MACE-MPA-0 (machine-learned potential) gives Na2SnTeO6 in R-3, rhombohedral a volume of 12 Å3/atom. When Na2SnTeO6 (P21/c) is measured, the volume is 11.35 Å³/atom (diffraction).
PET-MAD-S 1.6 (machine-learned potential) gives rhombohedral trinickel disulphide a volume of 13 Å3/atom. When it is measured, the volume is 13.50 Å³/atom (diffraction).